Ni2 Se1 in Cmcm; r2SCAN; formation energy from the elements: -0.2 eV atom⁻¹
O3 Ti1 V1 in R3c; r2SCAN; formation energy from the elements: -3.0 eV atom⁻¹
F5 Rb1 S1 in Pnma; r2SCAN+rVV10; formation energy from the elements: -2.2 eV atom⁻¹
C1 Ta1 V2 in Cmcm; r2SCAN; formation energy from the elements: -0.4 eV atom⁻¹
Ca3 Rh8 Tm1 in R3m; r2SCAN; formation energy from the elements: -0.6 eV atom⁻¹
La2 O1 Sc2 in P4/mmm; r2SCAN+rVV10; formation energy from the elements: -1.3 eV atom⁻¹
Tb1 Te1 in Fm$\bar{3}$m; PBEsol; formation energy from the elements: -1.4 eV atom⁻¹ [measured: formation enthalpy -340 kJ/mol (powder, 298 K, EMF of concentration cells)]
N6 W1 Zr3 in Ia$\bar{3}$; r2SCAN+rVV10; formation energy from the elements: -1.4 eV atom⁻¹
La3Cu2 in C2/m; r2SCAN; formation energy from the elements: -0.1 eV atom⁻¹
Fe5CoGa2 in Pbam; r2SCAN; formation energy from the elements: -0.1 eV atom⁻¹
Ge4 Hf4 Sc1 Ta1 in Pm; r2SCAN; formation energy from the elements: -0.7 eV atom⁻¹
Al1 As1 O3 in R$\bar{3}$; r2SCAN+rVV10; formation energy from the elements: -2.3 eV atom⁻¹
ordered Mg$_{0.5}$Zn$_{0.5}$S in Pna2$_1$; HSEsol; formation energy from the elements: -1.3 eV atom⁻¹
B4 Rh6 Sr1 in P6/mmm; r2SCAN; formation energy from the elements: -0.5 eV atom⁻¹
B1 Cu2 Ga1 S4 in I$\bar{4}$; r2SCAN+rVV10; formation energy from the elements: -0.6 eV atom⁻¹
B2 La3 N3 Ni2 in I4/mmm; r2SCAN; formation energy from the elements: -1.1 eV atom⁻¹